compound	symmetry	method	mean atomic volume [Å³ per atom]	experiment
Ta13VB4C12	#164	DFT-r2SCAN	10.6	-
Ga4Al5Sb9	I-4m2	r2SCAN+rVV10	28.9	-
Ca11Co8PdGe12O48	#5	r2SCAN+U	11.7	-
Sc7PbB12Bi	#156	r2SCAN+rVV10	12.3	-
VAlSi14C16	P3m1	DFT-r2SCAN	10.5	-
Sr6Ce2O9	#12	DFT-r2SCAN	17.0	-
SrTeI6	#148	DFT-r2SCAN	44.2	-
PtMoO4	P4/n	r2SCAN+U	16.3	-
Sc17TaMo2TcO36	P1	DFT-r2SCAN	11.2	-
α-Mn2V2O7	P-1	r2SCAN+U	12.8	Mn2V2O7 (C2/m): volume = 12.85 Å³/atom (diffraction)
double perovskite Cs2NaBiBr6	-	r2SCAN+rVV10	36.4	-
Zr2N2Po	#11	DFT-r2SCAN	19.1	-
TlLa2O2	#139	DFT-PBEsol	22.9	-
CsTa18Nb4S4	P4/mmm	DFT-r2SCAN	19.6	-
LaAg2In	#225	DFT-PBEsol	22.4	volume = 22.90 Å³/atom (diffraction)
SrLaZnSbO6	#4	DFT-r2SCAN	12.8	-